ordered Mg0.5Hg0.25Zn0.25Te in R3m
functional: r2SCANh
calculated lowest direct band-gap energy E_dir: 1.625 eV

C6H6N2O5 in P21/c, at a pressure of 1 GPa
functional: DD-r2SCANH
calculated lowest direct band-gap energy E_dir: 6.201 eV

Ag3 Cd1 in P63/mmc
functional: vdW-DF
N(E) within ~0.2 eV of EF: 0.248 states/eV per atom

Br6 K2 Ta1 in Fm-3m, (001) in-plane biaxial strain of +0.75%
functional: DFT-PBEsol
mean atomic volume: 30.9 Å³ per atom

ordered InTe0.5Se0.25S0.25 in R3m, (0001) in-plane biaxial strain of +1.5%
functional: PET-OMat-S+D3(BJ) (machine-learned potential)
total energy per atom referenced to zero strain: 2.644 meV/atom
average in-plane stress (σxx + σyy)/2 (tensile > 0): 0.898 GPa

MnZnF4 in P-1
functional: PBEsol+DMFT
remark: not the ground state
largest lasting magnetic moment of any d shell in the paramagnetic regime: 4.921 Bohr magnetons
largest instantaneous d-shell moment m_inst: 4.929 Bohr magnetons

Cu3 Fe1 in I4/mmm
functional: DFT-PBEsol
remark: without LO-TO splitting
highest Γ-point phonon frequency: 276 cm⁻¹

TiPd2NiGe2 in P-4m2
functional: PET-OMat-S (machine-learned potential)
remark: without LO-TO splitting
highest Γ-point phonon frequency: 289 cm⁻¹

V5P6 in Cmmm
functional: DFT-PBEsol
mean atomic volume: 12.8 Å³ per atom

Ca5CrNi2O8 in P4/mmm
functional: SevenNet-0 (machine-learned potential)
frequency of the lowest Γ-point optical mode (negative values denote imaginary frequencies): -223.8 cm⁻¹

F6 Rh1 Tl2 in Fm-3m, uniaxial strain ε = -1% along [110]
functional: DFT (r2SCAN)
maximum atom-resolved spin moment: 0.616 Bohr magnetons
total energy per atom referenced to zero strain: -8.201 meV/atom
applied uniaxial stress (σ > 0 for tension): 0.075 GPa

As6 Mo1 Nb3 in Cm, at a pressure of 6 GPa
functional: hybrid DFT (HSE06)
N(E) within ~0.2 eV of EF: 0.258 states/eV per atom

LiRuS3 in R-3
functional: SevenNet-l3i5 (machine-learned potential)
remark: without LO-TO splitting
highest Γ-point phonon frequency: 377 cm⁻¹

ordered In0.25Al0.75As0.25Sb0.75 in P3m1, lattice parameters set to GaAl3AsSb3 values
functional: hybrid DFT (HSE06)
calculated VBM–CBM gap: 1.10 eV

Cr4 Ga1 in I4/m
functional: PET-OMat-S (machine-learned potential)
Hill shear modulus: 96.42 GPa
Young's modulus (Voigt–Reuss–Hill average): 248.6 GPa
elastic tensor component C11: 314.2 GPa
elastic tensor component C12: 129.5 GPa
elastic tensor component C13: 138.8 GPa
elastic tensor component C33: 324.3 GPa

SrRuO3 in Pnma
functional: DFT (r2SCAN)
N(E) within ~0.4 eV of EF: 0.284 states/eV per atom
near-EF spin polarization: -89.39 %
maximum atom-resolved spin moment: 1.256 Bohr magnetons
expt.: ordered moment 1.4 μB (for Ru, at a low temperature, by neutron diffraction, on a powder)

MoAu3Ni in C2/c
functional: EAM (force field)
K0: 152 GPa

Ta5Cr4 in I4/mmm, on the lattice of Ta5W4
functional: PBEsol+DMFT
largest lasting magnetic moment of any d shell in the paramagnetic regime: 0.367 Bohr magnetons
largest instantaneous d-shell moment m_inst: 2.020 Bohr magnetons
QP mass enhancement: 1.248

Al1 Co1 O6 Sc2 in R3
functional: DFT-PBEsol
calculated lowest direct band-gap energy E_dir: 1.189 eV

Ag1 Lu1 Te2 in R-3m
functional: hybrid DFT (HSE06)
heat of formation: -1.00 eV atom⁻¹

Hf1 O6 Zr5 in P-62m
functional: SevenNet-0 (machine-learned potential)
Hill shear modulus: 60.13 GPa
Young's modulus (Voigt–Reuss–Hill average): 163.6 GPa
elastic tensor component C11: 221.3 GPa
elastic tensor component C12: 145.3 GPa
elastic tensor component C13: 183.9 GPa
elastic tensor component C33: 406.3 GPa

Mn5Co6Ga in Cmmm
functional: DFT-PBEsol
mean atomic volume: 11.1 Å³ per atom

Hf2 Pt1 Ru1 in Pmmm
functional: DFT (r2SCAN)
theoretical density: 15.54 g/cc
average distance from each atom to its closest neighbor: 2.830 Å
unit-cell edge length a: 3.247 Å
cell length b: 4.636 Å
c-axis lattice parameter: 4.638 Å
⟨dNN⟩ (Hf site, 12-fold coordination): 2.975 Å

Al1 Mn2 Pt1 in P4/mmm
functional: hybrid DFT (HSE06)
remark: not the ground state
magnetic moment per atom: 2.00 Bohr magnetons per atom

F2 H4 K3 Tl3 in C2, lattice parameters set to Cs3K3H4F2 values
functional: hybrid DFT (HSE06)
calculated VBM–CBM gap: 1.16 eV

Ag1 Co1 I4 in C2
functional: hybrid DFT (HSE06)
remark: doubtful: the run may have ended in a false, metastable or unconverged electronic or spin state
maximum atom-resolved spin moment: 2.406 Bohr magnetons

B1 O2 Se1 Y1 in Cmc21, uniaxial strain ε = +1.2% along [010]
functional: SG4
total energy per atom referenced to zero strain: 0.438 meV/atom
applied uniaxial stress (σ > 0 for tension): 0.732 GPa

α-nickel(II) molybdate, (001) in-plane biaxial strain of +0.8%
functional: DFT-PBEsol
me*: 1.73 m_e

Br1 F3 Pd1 Tl2 in Amm2, sheared by +4.5% between the [001] and [100] axes
functional: DFT (r2SCAN)
remark: doubtful
reciprocal of the direction-averaged inverse hole effective mass: 2.385 m_e

Y2Co6Al3B in P-6m2
functional: DFT-PBEsol
remark: doubtful
magnetic moment per atom: 0.09 Bohr magnetons per atom

Ag5 Pt1 in P-62m
functional: EAM (force field)
mean atomic volume: 16.3 Å³ per atom

SOCl2 (sulfurous oxychloride) in P21/c, at a pressure of 1 GPa
functional: HSE06+D3
calculated VBM–CBM gap: 5.05 eV